Calculated properties

Task: estimate the PBE+D3(BJ) result for NbMoS4 (P-6m2) (+1.5% biaxial strain in the (0001) plane).
Answer: ε⊥ (normal to the (0001) plane) -0.328 %

Q: What does SevenNet-l3i5 (machine-learned potential) give for Sn₄Ge₃Si₅ (Cm, no. 8) ((100) in-plane biaxial strain of +3%)?
A: The volume is 28.1 Å³/atom.

Task: estimate the PBEsol0 result for BaCaF₂I₂ (R3m, no. 160).
Answer: calculated minimum direct band gap 5.184 eV

Task: estimate the r2SCAN result for ordered Ge₀.₁₂₅Sn₀.₈₇₅ (P-43m, no. 215) (ε_[110] = -0.8%, uniaxial).
Answer: DOS near EF (about ±0.2 eV) 0.055 states/eV per atom, E(ε) − E(0) 0.530 meV atom⁻¹ and longitudinal stress in uniaxial tension (+) or compression (−) -0.572 GPa

Q: What does PBE give for BaSrNBr (R3m, no. 160)?
A: The softest optical mode frequency at q = 0 (negative if unstable) is 64.98 cm⁻¹.

Q: What does PBE give for CoPd₂NiGe₄ (Pm, no. 6)?
A: The formation energy is -0.26 eV per atom.

Q: What does LDA give for ordered W₀.₅Mo₀.₅N (P3m1, no. 156) (remark: doubtful)?
A: The average vF is 3.314 10⁵ m/s.

In experiments on unstrained PtAl2 (Fm-3m), the volume is 17.20 Å³/atom (diffraction).
Task: estimate the PBE result for PtAl₂ (I4/mmm, no. 139) ((001) in-plane biaxial strain of -1%).
Answer: volume 15.1 Å³/atom

Task: estimate the PBEsol result for LiFeS₂ (C2/m, no. 12).
Answer: minimum first-shell coordination distance d_min of S 2.265 Å and longest S bond length in the first coordination shell 2.541 Å

Task: estimate the rev-vdW-DF2 result for LiPdCd₂ (Fm-3m, no. 225) (pressurized to 5 GPa).
Answer: B0 104 GPa

Task: estimate the PET-OMat-S (machine-learned potential) result for MnCoTi₂O₆ (R3, no. 146) (remark: not the ground state; without LO-TO splitting).
Answer: top zone-centre optical mode 665 cm⁻¹

Task: estimate the PET-OMAD-S (machine-learned potential) result for TiTaN₂ (P4/mmm, no. 123).
Answer: volume 9.9 Å³/atom

Q: What does HSEsol give for PbCdI₄ (P3m1, no. 156) ((0001) in-plane biaxial strain of +2.4%) (remark: doubtful: the step to a band edge, which was taken from another method's bands, may not hold here)?
A: The calculated minimum direct band gap is 2.874 eV.

Task: estimate the MACE-MPA-0 (machine-learned potential) result for CoRuGeSi (P4mm, no. 99) (-3% biaxial (110) strain at constant perpendicular cell length).
Answer: E(ε) − E(0) 34.27 meV atom⁻¹ and average in-plane stress (tensile positive) -15.46 GPa

As measured, Mn (I-43m) at ambient pressure has a volume of 12.21 Å³/atom (298 K, diffraction).
Task: estimate the PBEsol result for Mn (Im-3m, no. 229) (pressurized to 3 GPa).
Answer: volume 10.4 Å³/atom

Q: What does vdW-DF-cx give for BiTe (R-3m) (+0.5% biaxial strain in the (0001) plane)?
A: The DOS near EF (about ±0.2 eV) is 0.617 states/eV per atom, the E(ε) − E(0) is 0.344 meV atom⁻¹ and the average in-plane stress (tensile positive) is 0.306 GPa.

Q: What does r2SCAN give for Sr₂TiRuO₆ (I4/m, no. 87) (ε_[001] = +1.5%, uniaxial)?
A: The magnetic moment is 0.20 μ_B/atom.

Q: What does GFN1-xTB (tight binding) give for ordered Si₀.₂₅Ge₀.₇₅ (P-6m2, no. 187) (ε_[1-100] = +1%, uniaxial) (remark: without LO-TO splitting)?
A: The top zone-centre optical mode is 368 cm⁻¹.

Task: estimate the SCAN result for Mg₆SiSnGe (Imm2, no. 44) ((010) in-plane biaxial strain of +2.4%) (remark: doubtful: the gap is so narrow that the bands may be crossed or inverted).
Answer: calculated minimum direct band gap 0.363 eV

Task: estimate the GFN1-xTB (tight binding) result for Al₃P₂As (P3m1, no. 156).
Answer: G_Hill 34.53 GPa, VRH Young's modulus 88.83 GPa, elastic stiffness constant C11 123.6 GPa, elastic stiffness constant C12 46.45 GPa, elastic stiffness constant C13 38.03 GPa and elastic stiffness constant C33 131.4 GPa

Q: What does revPBE give for ZrCr₃N₄ (Cmmm, no. 65) (remark: doubtful)?
A: The DOS near EF (about ±0.2 eV) is 0.296 states/eV per atom and the degree of spin polarisation around EF is 19.66 %.

Task: estimate the revPBE result for BaAl2HfO6 (Imm2).
Answer: electron band mass 1.66 m₀

Q: What does r2SCAN give for Ni3Al4 (C2/m) (on the lattice of Ni3Sn4)?
A: The DOS near EF (about ±0.2 eV) is 0.514 states/eV per atom.

Q: What does TPSS give for HfZrCN (Cm, no. 8)?
A: The DOS near EF (about ±0.4 eV) is 0.238 states/eV per atom.